Calculated properties

Calculations on orthorhombic AlB7N8 in Imm2, orthorhombic (at a pressure of 2 GPa) with DFT (LDA) (remark: doubtful) yield a me* of 1.04 m_0.

With DFT-PBE, we obtain for tetragonal GaKF4 in I-4m2, tetragonal a volume per atom of 17 Å³ per atom. Experiment gives GaKF4 (Pnma) a volume of 14.56 Å³/atom (diffraction).

Calculations on trigonal TaSiC2 in P3m1, trigonal (+4.5% isotropic strain within the (0001) plane) with DFT-PBE yield a calculated band gap Eg of 0.0 eV.

Calculations on tetragonal PbCsBr2Cl in P4/mmm, tetragonal (+2% (110) biaxial strain, out-of-plane dimension fixed) with DFT (LDA) yield a calculated band gap Eg of 1.4 eV. When unstrained PbCsBr2Cl (phase not stated) is measured, the band gap is 2.57 eV (polycrystal).

With DFT (LDA), we obtain for tetragonal ZrBa2GeO6 in I4/mmm, tetragonal (lattice fixed to that of Ba2ZrPbO6) a calculated band gap Eg of 2.3 eV.

Calculations on orthorhombic Sn2CuAg5 in Pmm2, orthorhombic with DFT-PBE yield a cell parameter a of 4.791 Å, a b-axis lattice constant of 5.927 Å, a c lattice constant of 5.263 Å, a ρ_calc of 9.336 g/cm^3, a mean nearest-neighbour distance of 2.919 Å and a shortest Ag nearest-neighbour distance of 2.883 Å.

With DFT-PBEsol, we obtain for a sheet of Nb3SnSe2S6 (+1.5% biaxial strain in its plane) a mean nearest-neighbour distance of 2.500 Å, a thickness t measured between outermost atomic centres of 3.238 Å, a shortest Nb nearest-neighbour distance of 2.456 Å and a distance from niobium to the furthest atom in its first coordination sphere of 2.637 Å.

With SCAN, we obtain for tetragonal Sn3HfO8 in P-42m, tetragonal (at a pressure of 6 GPa) a me* of 0.26 m_0.

With DFT-PBE, we obtain for trigonal CSi3 in P3m1, trigonal (remark: without LO-TO splitting) a highest phonon wavenumber at q = 0 (without LO–TO splitting) of 697 cm^-1.

With PBE+D3(BJ), we obtain for rhombohedral WSSe in R3m, rhombohedral a volume per atom of 19 Å³ per atom.

Calculations on LuAgSe2 in P212121 (-1.2% uniaxial strain along [100]) with HSE06@PBE yield a calculated band gap Eg of 2.2 eV.

Calculations on orthorhombic Zr3SrBa2O9 in Cmmm, orthorhombic with DFT-PBEsol yield a volume per atom of 14 Å³ per atom.

Calculations on hexagonal ZnS in P63/mmc, hexagonal with WC (remark: doubtful: it includes the strain energy of another functional's geometry) yield an E − E(P63mc, form 1) of 212.5 meV atom⁻¹.

With DFT-r2SCAN, we obtain for orthorhombic PdCoHfSi2 in Cmme, orthorhombic a ρ_calc of 9.292 g/cm^3, a mean nearest-neighbour distance of 2.391 Å, a cell parameter a of 5.373 Å, a b-axis lattice constant of 9.908 Å, a c lattice constant of 5.371 Å and an average distance from the Pd site to its 4 nearest neighbors of 2.395 Å.

Calculations on hexagonal TiSeTe in P-6m2, hexagonal with DFT-PBE yield an electronic density of states near the Fermi level (within about 0.2 eV) of 0.527 states/eV per atom.

With DFT-HSE06, we obtain for rhombohedral Sb2Te3 in R-3m, rhombohedral (at a pressure of 2 GPa) a calculated band gap Eg of 0.0 eV. Experimentally, Sb2Te3 (R-3m) at ambient pressure has a band gap of 0.3 eV (300 K).